DFT results

We ran r2SCAN meta-GGA on NaCuHfSeS2 (Cmcm) and found that its V/N is 20.4 Å³/atom. We ran r2SCAN meta-GGA on HfMo2 (I4/mmm) and found that its V/N is 17.3 Å³/atom. In experiments on HfMo2 (Fd-3m), the volume is 17.93 Å³/atom (diffraction). We ran r2SCAN meta-GGA on MnTiVSe2S2 (Cm) and found that its V/N is 19.2 Å³/atom. We ran r2SCAN meta-GGA on Ca8Rh2Au (Cm) and found that its V/N is 30.1 Å³/atom.